ZrTa5Ir2 (No. 115) by PET-OMat-S (machine-learned potential) => modulus of rigidity (Hill average) 91.63 GPa, aggregate Young's modulus Y (VRH) 240.6 GPa, max. Γ phonon freq. (computed cell) 277.3 cm-1, Zr3Ir–Ta3Ir mixing energy (Pm-3n endmembers as reference) 21.26 meV atom⁻¹, Poisson's ratio from the Hill-averaged bulk and shear moduli 0.313, longitudinal wave velocity of the polycrystalline aggregate 4.551 km/s
D022 MoNi3, neutral Mo-on-Ni antisite (site 1 of 2), 36-atom cell by GGA-PBEsol => density of states N(E) averaged over approximately EF ± 0.4 eV 0.817 states/eV per atom
Cs4CrSe3S (No. 8) by GGA-PBEsol => largest on-site spin moment 1.948 μB, Cs4CrSe4–Cs4CrS4 mixing energy (I-42m endmembers as reference) 0.026 meV atom⁻¹
Be2Zn3SSe4 (No. 119), (100) surface, 5.7 Å film by GGA-PBEsol => VBM depth below vacuum 5.5 eV
Ti2Sn (No. 194), Nb incorporated on the Ti sublattice (14-fold site), 1 in 24 by r²SCAN => lattice parameter along the a axis 4.732 Å, lattice parameter c 5.619 Å, average nearest-neighbor distance at the 14-coordinate dopant site 3.030 Å, relative change in volume per atom 0.091 %
VMo6 (R-3m) by SCAN+rVV10 => density of states N(E) averaged over approximately EF ± 0.2 eV 0.489 states/eV per atom
In3P2As (C2), neutral P-on-In antisite (site 1 of 3), 36-atom cell by GGA-PBEsol (remark: doubtful: it relaxed to a cell whose proportions differ from the given one's by over 8%) => computed largest Eg near the Fermi energy 0.293 eV, computed ε(lowest unoccupied) − ε(highest occupied) 0.293 eV
BaZrWN4 (No. 11) by r2SCAN+SOC => effective mass of electrons 1.08 m_0
ZnAl2Se4 (P-42m) by GGA-PBEsol => computed largest Eg near the Fermi energy 2.058 eV, computed ε(lowest unoccupied) − ε(highest occupied) 2.058 eV; vs observed: ZnAl2Se4 (I-4): band gap 3.52 eV (13 K, optical energy gap)
SrMg2AuGa (I4mm), Ag substituting for Mg, 1 in 10 by TM (remark: doubtful: it includes the strain energy of another functional's geometry) => energy of substitution 0.3 eV
SrZnAsF (No. 129), (100) surface, 4.1 Å film by HSE => specific surface energy 0.6 J/m2
SrThBr6 (Pmma), sheet, 1 layer by PET-OMat-S+D3(BJ) (machine-learned potential) => ΔEf -2.1 eV per atom
Sr2Au3Al6 (No. 189) by GGA-PBEsol (remark: without LO-TO splitting) => highest phonon wavenumber at q = 0 (without LO–TO splitting) 362 cm-1
Hf2PdP2 (No. 194) by MACE-MPA-0 (machine-learned potential) => C44 87.86 GPa, Poisson's ratio from the Hill-averaged bulk and shear moduli 0.375, longitudinal wave velocity of the polycrystalline aggregate 4.905 km/s, isotropic aggregate VS 2.196 km/s, θD from elastic constants 287.7 K
MgPtPdAu (No. 47), Pb incorporated on the Mg sublattice, 1 in 8 by r2SCAN+rVV10 => energy of substitution 1.2 eV
Ta2VFe3 (No. 166), W incorporated on the vanadium sublattice, 1 in 4 by SOGGA (remark: doubtful: it includes the strain energy of another functional's geometry) => energy of substitution 0.7 eV
K2OsBr6 (No. 12), (001) surface, 17.8 Å film by GGA-PBEsol => electron work function 5.1 eV
Y2RuFe3 (P63/mmc) by PET-OMat-S (machine-learned potential) => C44 36.77 GPa, Poisson's ratio from the Hill-averaged bulk and shear moduli 0.246, longitudinal wave velocity of the polycrystalline aggregate 3.965 km/s, isotropic aggregate VS 2.302 km/s, θD from elastic constants 300.4 K
Hf3GeO8 (No. 121), Ga incorporated on the Ge sublattice, 1 in 4 by r²SCAN => energy of substitution 1.9 eV
Ti4Nb3N7 (No. 12), neutral vacant N site (site 2 of 4), 42-atom cell by HSE => density of states N(E) averaged over approximately EF ± 0.4 eV 0.299 states/eV per atom
Sc4AsSe3 (No. 139) by PET-OMat-S (machine-learned potential) => modulus of rigidity (Hill average) 41.16 GPa, aggregate Young's modulus Y (VRH) 105.4 GPa, C11 188.5 GPa, C12 29.85 GPa, C13 30.05 GPa, C33 164.6 GPa
SrCaMg4O6 (No. 5) by r²SCAN => harmonic average of the effective mass of holes over crystal directions 1.020 m_0, SrCa5O6–SrMg5O6 mixing energy (C2/m endmembers as reference) 44.80 meV atom⁻¹
Fe3Al (No. 225) by PBEsol+SOC => density of states N(E) averaged over approximately EF ± 0.4 eV 0.999 states/eV per atom, largest on-site spin moment 2.394 μB, maximum absolute m_orb over all atomic sites 0.073 μB; vs observed: ordered moment 2.14 μB (D03, for Fe, the other Fe site, not Fe1)
Pd2P (Cmc21) by r²SCAN (remark: doubtful: it includes the strain energy of another functional's geometry) => ΔEf -0.4 eV per atom